First-principles data

compound & symmetry & system & method & remark & result & lab value \\
\hline
columbite-type SnO2 & - & - & PBE+rVV10L & - & computed minimum direct band gap 1.307 eV & SnO2 (Pbcn): band gap = 3.74 eV (film, optical transmission) \\
WZrGe2 & Immm & in the unit cell of ZrTaGe2 & PBEsol & - & DOS within ~0.2 eV of EF 0.648 states/eV per atom; mean magnitude of the group velocity on the Fermi surface 5.145 10⁵ m/s & - \\
Al2InSb3 & Imm2 & - & PBEsol & doubtful: it includes the strain energy of another functional's geometry & formation enthalpy -0.08 eV per atom & - \\
beta-Co & - & - & MACE-MPA-0 (machine-learned potential) & - & Hill shear modulus 105.6 GPa; Hill Young's modulus EH 270.6 GPa; C11 292.9 GPa; C12 163.1 GPa; C44 146.2 GPa; νH 0.281 & Young's modulus = 199.7 GPa (β (fcc), 298 K), C11 = 225 GPa (298 K), C12 = 160 GPa (298 K), C44 = 92 GPa (298 K), Poisson's ratio = 0.337 (β (fcc), 298 K); Co (P63/mmc): shear modulus = 77 GPa (polycrystal, 298 K) \\
OsCa2H6 & Fm-3m & - & PBE & - & Hill shear modulus 41.23 GPa; Hill Young's modulus EH 100.4 GPa; C11 124.0 GPa; C12 26.88 GPa; C44 36.96 GPa & - \\
ordered Sn0.5Si0.5O2 & Cmmm & - & PBE & - & ρ 5.708 g/cc; mean nearest-neighbour distance 1.854 angstrom; lattice parameter along the a axis 6.328 angstrom; lattice constant b 6.506 angstrom; c 2.979 angstrom; avg. NN distance at the Sn site (6 neighbors) 2.059 angstrom & - \\
CsKH6SnO6 & R3 & - & HSE06@PBE & - & computed band gap 5.44 eV & - \\
Mo3WS2Te6 & Imm2 & - & r2SCAN+rVV10 & doubtful: it includes the strain energy of another functional's geometry & formation enthalpy -0.42 eV per atom & - \\